hybrid DFT (HSE06) predicts that ZrPtS4 in P2/m, No. 10 has a calculated smallest direct gap of 1.673 eV.
MACE-MPA-0 (machine-learned potential) predicts that Fe2Co3Ni in P3m1, No. 156 (+1.5% biaxial strain in the (11-20) plane) has a volume of 11.6 Å³/atom.
DFT-PBEsol gives Ni4B3 in C2/c, No. 15 (+3% biaxial strain in the (100) plane, other dimensions held) a density of states within about 0.4 eV of the Fermi level of 0.464 states/eV per atom.
MS2 gives AgS in F-43m, No. 216 a density of states within about 0.2 eV of the Fermi level of 0.901 states/eV per atom and a mean Fermi velocity of 4.749 10⁵ m/s.
DFT-PBE predicts that Mn3Co3Ge2 in Amm2 has a lattice constant a of 4.150 Å, a lattice constant b of 5.180 Å, a lattice constant c of 8.750 Å, a density of 8.596 g/cm³ and a mean distance to the nearest neighbour of 2.493 Å.
PET-OMAD-S (machine-learned potential) predicts that KGaO2 in Fd-3m, No. 227 (at 5 GPa) has a volume of 17.2 Å³/atom. Measurements on KGaO2 (Pbca) at ambient pressure find a volume of 15.07 Å³/atom (diffraction).
r²SCAN+D3(BJ) gives Rb5AgSe3 in P-62m, No. 189 a calculated smallest direct gap of 1.304 eV.
DFT-PBE gives Fe2Co3Ga in P4/mmm, No. 123 (-1.5% biaxial strain in the (100) plane) a magnetic moment of 1.56 μB/atom.
PET-OMat-S (machine-learned potential) predicts that KLaFeTaO6 in F-43m, No. 216 has a volume of 12.4 Å³/atom.
PET-OMat-S (machine-learned potential) predicts that FeMn3 in Pm-3m, No. 221 (remark: without LO-TO splitting) has a highest zone-center phonon of 292 cm-1.
DFT-PBEsol gives GaSc3O6 in R3, No. 146 (+1% biaxial strain in the (0001) plane) an electron effective mass of 1.80 m_e.
rev-vdW-DF2 predicts that Pb3SnO4 in I4mm has a volume of 19.8 Å³/atom.